First-principles data

Compound, Symmetry, System, Method, Remark, Result, measured
Li2AgBiBr6, "C2, No. 5", -, "r2SCAN, of the electrons alone, at long wavelengths", -, linear birefringence 0.140; refractive index (RI) 2.101, -
NaIO2F2, "P2/c, No. 13", -, r2SCAN+rVV10, with a line 80% as strong at 298 cm⁻¹, Raman shift of the strongest line from 120 to 400 cm⁻¹ 150 cm⁻¹, -
La6TlIn, "Fm-3m, No. 225", -, r2SCAN+rVV10, -, atomic volume 32.0 Å3/atom, -
pyrochlore WO3, -, -, r2SCAN+rVV10, -, atomic volume 16.7 Å3/atom, WO3 (P21/c): volume 13.22 Å³/atom (diffraction)
alpha-BiF3, -, -, DFT (PBE), -, atomic volume 12.1 Å3/atom, "volume 12.10 Å³/atom (295 K, diffraction)"
NaSbTe2, C2/c, -, r2SCAN meta-GGA, -, high-frequency dielectric constant 12.40; lowest optical phonon frequency at Γ 33 cm⁻¹; highest phonon frequency at Γ with the non-analytical term correction 168 cm⁻¹; mean infrared-active phonon frequency 49 cm⁻¹, -
double perovskite Ba2ScSbO6, -, start: r²SCAN, GW (G0W0 from r2SCAN), -, calculated band-gap energy 6.17 eV, "band gap 4.2 eV (powder, diffuse reflectance)"
Ta5Mo2B4C4, Immm, -, DFT (PBEsol), -, atomic volume 10.4 Å3/atom, -
TiP, "P-6m2, No. 187", -, r2SCAN meta-GGA, -, ΔEf -1.11 eV/atom, "TiP (hexagonal, P63/mmc): formation enthalpy -283 kJ/mol (298 K)"
KNaSe2S, "P2_1, No. 4", -, r2SCAN+rVV10, -, ΔEf -0.87 eV/atom, -
Cs2SbF7, Fm-3m, -, r2SCAN meta-GGA, -, ΔEf -2.60 eV/atom, -
Cu4Zn3Ga, "Im-3m, No. 229", compare: elements, RPBE, -, RPBE equilibrium volume 13.63 Å3/atom; RPBE enthalpy of formation ΔHf at 0 K -0.080 eV/atom, -
CaThAl4C4, P-3m1, -, r2SCAN meta-GGA, -, atomic volume 13.3 Å3/atom, -
BaSrMg2S4, Cm, -, r2SCAN+rVV10, -, static dielectric constant ε0 11.4, -
NaLaZr2O6, "Pmc2_1, No. 26", temperature: 300, r2SCAN meta-GGA, -, "lattice thermal conductivity along the most conductive direction at 300 K (BTE, r2SCAN) 3.37 W/(m·K); r2SCAN-BTE orientationally averaged lattice thermal conductivity at 300 K in the isotopically pure limit 3.09 W/(m·K); four-phonon scattering fraction for heat-carrying modes at 300 K from the Boltzmann transport equation with r2SCAN 10 %; mean free path above which phonons carry half of the heat at 300 K (Boltzmann transport, r²SCAN) 27.7 nm", -
Tl2Ba2AgO6, I4/mmm, -, r2SCAN meta-GGA, -, atomic volume 17.3 Å3/atom, -
Sr3Ag4I, R-3m, -, r2SCAN+rVV10, -, magnetic moment per atom 0.00 μB per atom, -
Li8AlN, "P3m1, No. 156", compare: mixture, RPBE, -, RPBE equilibrium volume 18.82 Å3/atom; RPBE enthalpy of formation ΔHf at 0 K -0.203 eV/atom, -
MgOsB, "P6_222, No. 180", spin-unpolarized, r2SCAN meta-GGA, -, ΔEf 0.26 eV/atom, -
ZnInGaSe4, I-4, -, r2SCAN meta-GGA, -, magnetic moment per atom 0.00 μB per atom, -
LiSbS2, "P4/mmm, No. 123", -, HSE06 hybrid DFT, -, calculated band-gap energy 0.00 eV, -
α-MgSO4, -, -, r2SCAN+rVV10, -, lowest optical phonon frequency at Γ 157 cm⁻¹; highest phonon frequency at Γ with the non-analytical term correction 1304 cm⁻¹, -
ScPtSi, "Pnma, No. 62", -, DFT (PBE), -, spin polarization of the current (negative for minority spin) 0.0 %, -
NaSrP, "P6_3/mmc, No. 194", -, r2SCAN+rVV10, -, magnetic moment per atom 0.00 μB per atom, -